Simulation summary

At the GGA-PBE level, AsIn2P [P-4m2] shows a volume per atom of 28 Å3/atom. At the PBE+D3(BJ) level, Mo4S3Se3Te2 [Pm] shows a volume per atom of 20 Å3/atom. According to GGA-PBE, Co4Si7Zr4 [I4/mmm] has a volume per atom of 14 Å3/atom. According to GGA-PBEsol, Ge2NiPd [Pmn21] ((001) biaxial strain, ε = +1.5%) has a volume per atom of 15 Å3/atom. At the MS2 level, O6Sr2TiZr [P4/mmm] shows a volume per atom of 13 Å3/atom. At the r²SCAN level, pyrite-type platinum dibismuthide shows a volume per atom of 26 Å3/atom. Experiment gives it a volume of 25.09 Å³/atom (diffraction). At the GFN1-xTB (tight binding) level, SiC (silicon carbide) [Amm2] shows a volume per atom of 11 Å3/atom. Experiment gives SiC (R3m) a volume of 10.36 Å³/atom (diffraction). At the PET-MAD-S 1.6 (machine-learned potential) level, AlInSb2 [R3m] shows a volume per atom of 32 Å3/atom. At the PET-OMAD-S (machine-learned potential) level, theta-alumina (-1% uniaxial strain parallel to [001]) shows a volume per atom of 9 Å3/atom. As measured, unstrained Al2O3 (C2/m) has a volume of 9.37 Å³/atom (diffraction). At the BLYP+D3 level, AlCu2InTe4 [I-4] shows a volume per atom of 29 Å3/atom. At the PET-OMat-S (machine-learned potential) level, Al3As2Ga3N4 [P3m1] ((0001) biaxial strain, ε = +1.6%) shows a volume per atom of 15 Å3/atom. According to PBE+D3(BJ), AsBiSe2 [P3m1] has a volume per atom of 25 Å3/atom. At the GGA-PBE level, C2TaTi [R-3m] shows a volume per atom of 11 Å3/atom. At the GGA-PBEsol level, In3GaN4 [P3m1] (+3.6% biaxial strain in the (10-10) plane) shows a volume per atom of 15 Å3/atom. According to GGA-PBE, Al2AsGaSb2 [P3m1] has a volume per atom of 28 Å3/atom. According to MACE-MPA-0 (machine-learned potential), GeHf2N4 [Pm] has a volume per atom of 15 Å3/atom.